Calculated properties

| formula | space group | system | method | remark | result | experiment |
|---|---|---|---|---|---|---|
| SrV$_2$O$_6$ | Pnma, orthorhombic | - | hybrid DFT (HSE06) | - | mean atomic volume 12.6 Å^3/atom | volume = 12.49 Å³/atom (diffraction) |
| CuIn3Sb2Te2 | P-4m2 | - | r2SCANh | - | enthalpy of formation -0.35 eV/atom | - |
| MnZr8Si7O32 | C2 | - | PBE0 | the magnetic order is undecided | magnetic moment 0.06 μB/atom | - |
| Zr$_7$Nb(P$_2$O$_7$)$_8$ | P$\bar{1}$, triclinic | - | PBE0 | the magnetic order is undecided | magnetic moment 0.01 μB/atom | - |
| LaSn$_2$ | Cmmm, orthorhombic | compare: mixture | DFT (PBEsol) | - | electronic band gap from the PBE functional revised for solids (PBEsol) 0.00 eV | - |
| Cu2BeSnSe4 | I-4 | - | hybrid DFT (HSE06) | - | theoretical minimum direct band gap 1.30 eV; theoretical band gap in the presence of spin-orbit coupling 1.23 eV; D$_{calc}$ 5.45 g cm⁻³; formation energy with respect to competing phases -3 meV/atom | - |
| LiIn$_2$PSe$_2$ | I$\bar{4}$m2, tetragonal | - | r2SCAN+rVV10 | - | D$_{calc}$ 4.59 g cm⁻³; formation energy with respect to competing phases 3 meV/atom; E$_{coh}$ 3.44 eV/atom | - |
| DyBiTe$_3$ (01$\bar{1}$8) | R3m, rhombohedral | - | r2SCAN+rVV10 | - | surface energy γ 0.49 J m⁻² | - |